Computed values

BLYP run on rhombohedral NiCu5Al2 (R-3m), constrained to the AgCu5Al2 lattice finished: mean density of states in a window of roughly ±0.2 eV centred on EF = 0.373 states/eV per atom
revPBE run on tetragonal Pb3Zr2O7 (I4/mmm) finished: mh* (harmonic average over directions) = 0.593 m_0
PET-MAD-S 1.6 (machine-learned potential) run on B1 ZrN, ε = +3% along [001], all other strain components zero finished: strain-induced change in total energy = 14.26 meV per atom, uniaxial stress (+ tensile, − compressive) = 11.96 GPa
PET-OMat-S (machine-learned potential) run on cubic Sr2CaMoO6 (Fm-3m), under an applied pressure of 1.5 GPa (remark: without LO-TO splitting) finished: maximum zone-center phonon frequency (no LO-TO splitting) = 816 1/cm
PBEsol run on Nb3Sb (Pm-3n), -0.8% biaxial strain in the (001) plane (remark: doubtful) finished: mean density of states in a window of roughly ±0.2 eV centred on EF = 0.476 states/eV per atom
PET-OMat-S (machine-learned potential) run on tetragonal CsKSn2Cl6 (P4/mmm) finished: ΔHf = -1.57 eV per atom
revPBE run on cubic CaSiO3 perovskite (Pm-3m) finished: Hill-averaged Poisson ratio = 0.201, longitudinal sound velocity vl (polycrystalline) = 9.770 km/s, polycrystalline transverse sound velocity = 5.979 km/s, Debye characteristic temperature from elastic data = 923.8 K [observed: CaSiO3 (wollastonite, P-1): longitudinal speed of sound = 7.48 km/s, transverse speed of sound = 4.26 km/s, Debye temperature = 594 K (from elastic constants)]
EAM (force field) run on orthorhombic CoNi2Cu4 (Imm2), under uniaxial strain of +1.5% in the [010] direction finished: strain-induced change in total energy = 0.809 meV per atom, uniaxial stress (+ tensile, − compressive) = 1.482 GPa
r2SCAN run on trigonal K3NaS2O8 (P-3m1) finished: modulus of rigidity (Hill average) = 23.46 GPa, Young's modulus (Voigt–Reuss–Hill average) = 58.43 GPa, elastic stiffness constant C11 = 73.35 GPa, elastic stiffness constant C12 = 26.45 GPa, elastic stiffness constant C13 = 15.19 GPa
HSE06@PBE run on tetragonal CaSrSn2O6 (P4/mmm) finished: calculated Eg^dir = 4.236 eV
PBEsol run on Ca2N (R-3m) finished: calculated density = 2.247 g/cm³, average nearest-neighbor distance = 2.401 Å, a = 3.557 Å, lattice constant c = 19.05 Å, avg. NN distance at the Ca site (3 neighbors) = 2.401 Å [observed: a = 3.627, c = 18.972 Å (298 K, diffraction)]
PBEsol run on monoclinic RuCo3Si8 (C2/m), under an applied pressure of 1.5 GPa finished: mean density of states in a window of roughly ±0.4 eV centred on EF = 0.400 states/eV per atom
r2SCAN run on trigonal Mn2NiO3 (P-3m1) finished: net magnetic moment μ = 1.61 μ_B/atom
PET-OMat-S (machine-learned potential) run on GaAlNAs (R3m) finished: volume = 17.0 Å3/atom
rSCAN run on MgCdSn2O6 (R3) (remark: doubtful: it includes the strain energy of another functional's geometry) finished: ΔHf = -2.05 eV per atom
PET-OMAD-S (machine-learned potential) run on monoclinic ordered Si0.125Ge0.875 (Cm), +2% (010) biaxial strain finished: strain-induced change in total energy = 7.881 meV per atom, mean in-plane normal stress in the tension-positive convention = 2.731 GPa
PBEsol run on Al4P2AsSb (Pmm2) finished: volume = 23.0 Å3/atom
LDA run on trigonal Cd2HgSe3 (P3m1) (remark: doubtful) finished: modulus of rigidity (Hill average) = 12.35 GPa, Young's modulus (Voigt–Reuss–Hill average) = 34.86 GPa, elastic stiffness constant C11 = 90.07 GPa, elastic stiffness constant C12 = 59.14 GPa, elastic stiffness constant C13 = 50.96 GPa, elastic stiffness constant C33 = 85.69 GPa
PET-OMAD-S+D3(BJ) (machine-learned potential) run on InGaSe2 (R3m) finished: modulus of rigidity (Hill average) = 20.16 GPa, Young's modulus (Voigt–Reuss–Hill average) = 50.93 GPa, elastic stiffness constant C11 = 80.46 GPa, elastic stiffness constant C12 = 28.66 GPa, elastic stiffness constant C13 = 16.22 GPa, elastic stiffness constant C33 = 51.23 GPa
PBE run on tetragonal Fe3Co2Ni (P4/mmm), ε = +3% along [001], all other strain components zero finished: highest spin magnetic moment among all atomic sites = 2.743 μB
PBE run on cubic ZrSiO4 (F-43m) finished: ΔHf = -3.04 eV per atom [observed: ZrSiO4 (zircon, I41/amd): formation enthalpy = -2033.4 kJ/mol (298 K)]
PET-OMat-S (machine-learned potential) run on YbCrMnBi2 (P3m1) (remark: doubtful: it relaxed to a cell whose proportions differ from the given one's by over 8%) finished: ΔHf = 0.17 eV per atom
r2SCAN+D3(BJ) run on rhombohedral AgGaSSe (R3m) finished: volume = 20.3 Å3/atom
rev-vdW-DF2 run on triclinic PbC2O4 (P-1) finished: a = 5.536 Å, b-axis lattice constant = 5.669 Å, lattice constant c = 6.841 Å, calculated density = 5.319 g/cm³, average nearest-neighbor distance = 1.440 Å, shortest C–X distance (X in the first shell) = 1.259 Å
PBEsol run on rhombohedral Os6GeAs (R-3m) finished: calculated energy gap = 0.00 eV
PBEsol run on Co2PtSi6 (P-3m1), on the lattice of Co2NiSi6 finished: mean density of states in a window of roughly ±0.2 eV centred on EF = 0.226 states/eV per atom
r2SCAN run on tetragonal Li2CoCuO4 (I-4m2) finished: mean density of states in a window of roughly ±0.2 eV centred on EF = 0.350 states/eV per atom, DOS spin polarization near EF = -10.77 %
PBE run on trigonal In4AlBN6 (P3m1) (remark: doubtful: it includes the strain energy of another functional's geometry) finished: ΔHf = 0.01 eV per atom
PBEsol run on paraelectric LiNbO3, -1.5% (0001) biaxial strain finished: a = 5.102 Å, lattice constant c = 13.80 Å, calculated density = 4.736 g/cm³, average nearest-neighbor distance = 1.928 Å, shortest Li–X distance (X in the first shell) = 1.916 Å, longest Li bond length in the first coordination shell = 1.916 Å [observed: unstrained LiNbO3 (R-3c): a = 5.138, c = 13.499 Å (diffraction); unstrained LiNbO3 (R3c): density = 4.6 g/cm³]
PBE run on trigonal Al3P2As (P3m1) finished: volume = 21.7 Å3/atom
LDA run on rhombohedral ordered AlAs0.5Sb0.5 (R3m) (remark: without LO-TO splitting) finished: maximum zone-center phonon frequency (no LO-TO splitting) = 363 1/cm
SevenNet-l3i5 (machine-learned potential) run on rhombohedral AlInO3 (R-3c) finished: incompressibility = 171 GPa